PBEsol gives NaCu3ZrSe2S2 (Cmm2) a volume of 21.2 Å³/atom.
BEEF-vdW predicts that Ta2CoAl3 (R-3m) has a volume of 14.8 Å³/atom.
MACE-MPA-0 (machine-learned potential) predicts that Ba3Al2GeSi (C2/c) has a volume of 31.6 Å³/atom.
When Ta (Im-3m) is measured, the volume is 18.01 Å³/atom (diffraction). PBEsol predicts that bcc tantalum has a volume of 17.7 Å³/atom.
MACE-MPA-0 (machine-learned potential) gives Ag2Zn2TeO6 (C2/m) a volume of 14.9 Å³/atom.
PBEsol gives CaMg6Y2 (P6/mmm) a volume of 26.2 Å³/atom.
r2SCAN gives Fe2Pt2Ni5 (C2/m) a volume of 12.1 Å³/atom.
PBEsol gives ZrTaRu (I4mm) a volume of 17.3 Å³/atom.
PBEsol gives MnPtPdNi5 (P4/mmm) a volume of 11.8 Å³/atom.
TPSS gives RbTlI2 (R-3m) a volume of 49.3 Å³/atom.
r2SCAN predicts that AuRhGeSeS3 (C2/m) has a volume of 19.2 Å³/atom.
r2SCAN predicts that LaNi2In (Pmma) has a volume of 19.3 Å³/atom.